Simulation summary

[optB86b-vdW] Ni₅S₅O₃ (#8): calculated band gap = 0.00 eV
[LDA (VWN)] CeZnIn (#194), +2.25% biaxial strain in the (11-20) plane: calculated band gap = 0.00 eV
[rVV10] Zr4FeNiAs2 (Pm): calculated band gap = 0.00 eV
[DFT-LDA] GaPbIO₆ (#149): calculated band gap = 0.93 eV
[LDA+SOC] ScFe6Ge4 (R-3m), spins parallel: calculated band gap = 0.00 eV
[OFR2] Pd₅Ag₄ (#139): calculated band gap = 0.00 eV
[HSEsol] KHg2PSe4 (I222): calculated band gap = 0.89 eV
[r2SCAN+SOC] ScHfAu₄Si₂ (#38), -2.4% biaxial strain in the (001) plane: calculated band gap = 0.00 eV
[MN15] CsCrTe₂ (#160), at 0.5 GPa: calculated band gap = 1.69 eV
[N12] La₂PtAs₂ (#194), -1.5% biaxial strain in the (0001) plane: calculated band gap = 0.00 eV
[HSE06 hybrid DFT] CoPd₂PtTe₆ (#148), at 1.5 GPa: calculated band gap = 0.00 eV
[HSE06 hybrid DFT] Ga₂AsSb (#43), I-42d order: calculated band gap = 1.00 eV [observed: GaAs0.5Sb0.5 (alloy, F-43m): band gap = 0.81 eV]
[r2SCAN+SOC] TaIrSi (Pnma): calculated band gap = 0.00 eV
[GGA-PBEsol] InGa₂BN₄ (#160): calculated band gap = 0.88 eV
[evGW@r2SCAN] Ta₃NbO₁₀ (#8), +1.6% biaxial strain in the (001) plane: calculated band gap = 3.62 eV
[HSE06 hybrid DFT] WTe2 (P-6m2): calculated band gap = 1.32 eV [observed: WTe2 (1T' monolayer, Pmn21): band gap = 0.06 eV (monolayer, film, ARPES)]